Compound  Symmetry  Case  Theory  Result  measured
monoclinic FeNiO₅P  C2/c  transition: Néel  r2SCAN linear response  Curie-Weiss temperature from linear response -351 K; spin-wave speed c from linear-response exchange parameters 25.3 km s⁻¹  -
hexagonal nickel oxide (NiO)  P6₃/mmc  transition: Néel  r2SCAN linear response  Curie-Weiss temperature from linear response -467 K; magnon bandwidth from linear-response theory 177 meV; spin-wave speed c from linear-response exchange parameters 55.0 km s⁻¹  NiO (Fm-3m): Curie-Weiss temperature = -1310 K, highest magnon energy = 117 meV (roughly, at 78 K, by inelastic neutron scattering, on a crystal with four domains)
tetragonal GeLuV  I4/mmm  transition: Néel  PBE linear response  Curie-Weiss temperature from linear response -825 K; magnon bandwidth from linear-response theory 229 meV; spin-wave speed c from linear-response exchange parameters 63.3 km s⁻¹  -
tetragonal CsF₅Fe  P4/m  -  r2SCAN linear response  Curie-Weiss temperature from linear response -307 K  -
tetragonal BaCuHgO₄Sr  P4mm  transition: Néel  PBE+U linear response  Curie-Weiss temperature from linear response -344 K; magnon bandwidth from linear-response theory 564 meV; spin-wave speed c from linear-response exchange parameters 158.8 km s⁻¹  -
Sr2CrNbO6  I4/m  transition: Néel  r2SCAN linear response  Curie-Weiss temperature from linear response -205 K  -
rhombohedral NiO₃Rh  R3̄  transition: Curie  PBE linear response  Curie-Weiss temperature from linear response 307 K; magnon bandwidth from linear-response theory 284 meV; spin stiffness D from linear-response theory 601 meV Å²  -
tetragonal CaCoGe₂Mn  P4/mmm  transition: Néel  PBE linear response  Curie-Weiss temperature from linear response 539 K  -
tetragonal B₂LuMn₂  I4/mmm  transition: Néel  PBE linear response  Curie-Weiss temperature from linear response -209 K; magnon bandwidth from linear-response theory 391 meV  -
ZrCuSiAs-type AsLaMnO  P4/nmm  transition: Néel  PBE+U linear response  Curie-Weiss temperature from linear response -1610 K; magnon bandwidth from linear-response theory 91 meV; spin-wave speed c from linear-response exchange parameters 25.0 km s⁻¹  -
wurtzite manganese(II) oxide  -  transition: Néel  r2SCAN linear response  Curie-Weiss temperature from linear response -1144 K  MnO (fcc, Fm-3m): Curie-Weiss temperature = -610 K
MnNiGa3  P3m1  transition: Curie  PBE linear response  Curie-Weiss temperature from linear response 653 K  -
orthorhombic iron(II) oxide (FeO)  Cccm  transition: Néel  r2SCAN+U linear response  Curie-Weiss temperature from linear response -610 K  FeO (Fm-3m): Curie-Weiss temperature = -570 K (fcc magnetic ion lattice)
orthorhombic CrFeMn₃S₅  C222₁  transition: Néel  r2SCAN linear response  Curie-Weiss temperature from linear response -1416 K  -
YMnAsO  P4/nmm  -  r2SCAN linear response  Curie-Weiss temperature from linear response -3088 K  -
tetragonal GeMnNi  P4/nmm  transition: Curie  PBE linear response  Curie-Weiss temperature from linear response 956 K; magnon bandwidth from linear-response theory 310 meV  -